C10H7Br3N2O (P-1): theory against experiment

Volume: calculated: r²SCAN+rVV10 12.24 Å³/atom | lab: 12.64 Å³/atom (93 K, diffraction); 12.64 Å³/atom (93 K, diffraction)